Computed values

Fe2CoNi in Fm-3m, at 3 GPa | PBEsol | a-axis lattice constant: 5.597 Å | calculated density: 8.688 g/cm^3 | mean nearest-neighbour distance: 2.424 Å | shortest Fe–X distance (X in the first shell): 2.424 Å | distance from iron to the furthest atom in its first coordination sphere: 2.424 Å | relative volume variation: -1.394 %
tungsten(IV) telluride (WTe$_{2}$) in R3m, #160 | LDA | bulk modulus: 53 GPa
Br2 S1 Si1 in C2/m, #12 | r²SCAN | mean density of states in a window of roughly ±0.2 eV centred on E$_{F}$: 0.290 states/eV per atom
ordered InSe$_{0.5}$S$_{0.5}$ in R3m, #160 | SevenNet-l3i5+D3(BJ) (machine-learned potential) | Voigt–Reuss–Hill shear modulus: 13.04 GPa | Young's modulus E in the Hill approximation: 34.64 GPa | elastic modulus C$_{11}$: 68.84 GPa | elastic modulus C$_{12}$: 35.53 GPa | elastic modulus C$_{13}$: 15.81 GPa | elastic modulus C$_{33}$: 45.09 GPa
magnesium metagermanate (MgGeO$_{3}$) in C2/m, #12 | HSE06@PBE | calculated smallest direct gap: 4.454 eV; vs expt.: MgGeO3 (Pbca): optical gap 5.68 eV (polycrystal, 295 K, diffuse reflectance)
cubic Heusler Mn$_{3}$Ga, ε$_{biax}$ = +1% in the (001) plane, all other strains zero | PBE (remark: not the ground state; doubtful) | mean density of states in a window of roughly ±0.2 eV centred on E$_{F}$: 1.023 states/eV per atom | spin polarisation near the Fermi level: -39.17 %
As1 Ga4 P2 Sb1 in R3m, #160 | r²SCAN+SOC (remark: without LO-TO splitting) | top zone-centre optical mode: 366 cm^-1
ordered Sb$_{2}$Te$_{0.5}$Se$_{0.5}$ in P$\bar{3}$m1, #164 | SevenNet-0 (machine-learned potential) | elastic modulus C$_{44}$: 10.67 GPa | Hill-averaged Poisson ratio: 0.349 | v$_{L}$ (polycrystal): 2.877 km s⁻¹ | v$_{t}$ (polycrystal): 1.385 km s⁻¹ | θ$_{D}$ from elastic constants: 147.3 K
alpha-NaOH in Cmcm, +1.8% shear strain between [100] and [010] | PBE | total energy per atom referenced to zero strain: 0.083 meV per atom | τ$_{shear}$: 0.123 GPa
In5P2As3 in Imm2, -0.75% biaxial strain in the (010) plane | GFN1-xTB (tight binding) | volume: 27.2 Å³ per atom
CaAgZn in C2/m, +1.5% biaxial strain in the (001) plane | PBEsol | volume: 21.5 Å³ per atom
Cr1 N6 Nb4 Ta1 in P3m1, #156 | PBE | magnetic moment per atom: 0.05 μB per atom
Zn2SSe in R-3m | PBEsol | elastic modulus C$_{13}$: 59.82 GPa | elastic modulus C$_{33}$: 152.9 GPa | elastic modulus C$_{44}$: 45.12 GPa | Hill-averaged Poisson ratio: 0.295 | v$_{L}$ (polycrystal): 5.017 km s⁻¹ | v$_{t}$ (polycrystal): 2.706 km s⁻¹
Al2 La1 O6 Y1 in P$\bar{3}$m1, #164, same cell size and shape as LaYSc$_{2}$O$_{6}$ | PBE | harmonic mean of the directional hole effective masses: 1.903 m₀
Ge2 Si2 W3 Zr1 in Pmm2, #25 | PET-OMat-S (machine-learned potential) (remark: doubtful: it relaxed to a cell whose proportions differ from the given one's by over 8%; without LO-TO splitting) | top zone-centre optical mode: 389 cm^-1
ordered GeS$_{0.5}$Te$_{0.5}$ in R3m, #160, (10$\bar{1}$0) biaxial strain, ε = +1.5% | PBE | total energy per atom referenced to zero strain: 1.892 meV per atom | avg. in-plane stress (+ = tension): 0.812 GPa
Hf1 Os1 Si1 in P$\bar{6}$2m, #189, -1.2% axial strain in the [11$\bar{2}$0] direction | PBEsol | total energy per atom referenced to zero strain: 2.295 meV per atom | uniaxial tensile stress (negative in compression): -3.939 GPa
Al3 N6 Sc2 Y1 in Cm, #8 | PBEsol | ΔE$_{f}$: -1.54 eV/atom
Al2CS in R3m | LDA | calculated smallest direct gap: 1.675 eV
monoclinic aluminum orthoniobate in C2/m, #12 | PW91 (remark: doubtful) | harmonic mean of the directional hole effective masses: 2.980 m₀
Al4 As1 P2 Sb1 in Cm, #8, same cell size and shape as Ga$_{4}$P$_{2}$AsSb | PBEsol | bulk modulus: 77 GPa
O2 Pb1 Se1 Sn1 in I4mm, #107, under an applied pressure of 6 GPa | MACE-MPA-0 (machine-learned potential) | volume: 16.6 Å³ per atom
Sc2Mn2O7 in Fd-3m | r²SCAN | largest single-site spin moment (m$_{max}$): 2.940 μ_B
Ge2 N2 O1 in Cmc2$_{1}$, #36 | HSE06 | calculated smallest direct gap: 4.519 eV
W3Pt in Pm-3m | MACE-MPA-0 (machine-learned potential) | volume: 15.7 Å³ per atom
ordered Hf$_{0.6}$Zr$_{0.4}$N in C2/m, #12 | PBE | a-axis lattice constant: 10.70 Å | b-axis lattice constant: 3.218 Å | c lattice constant: 7.915 Å | calculated density: 11.04 g/cm^3 | mean nearest-neighbour distance: 2.259 Å | angle between the a and c axes of the conventional cell: 119.6 deg
InAlB2N4 in Pm, +3% biaxial strain in the (010) plane | r²SCAN | volume: 10.8 Å³ per atom
Co1 Ga8 Lu2 in P4/mmm, #123 | BLYP | volume: 18.9 Å³ per atom
As2 Au1 Co1 S2 in P2$_{1}$, #4 | optB88-vdW | mean density of states in a window of roughly ±0.4 eV centred on E$_{F}$: 0.517 states/eV per atom
As1 Ni1 O6 V1 in Cc, #9 | PBE (remark: doubtful: it includes the strain energy of another functional's geometry) | ΔE$_{f}$: -1.42 eV/atom
Mg3ZnTe4 in P-43m | PBE0@PBE | calculated band gap: 3.29 eV
ordered Sc$_{0.5}$In$_{0.5}$N in R$\bar{3}$m, #166, (0001) biaxial strain, ε = +1.2% | WC | volume: 12.2 Å³ per atom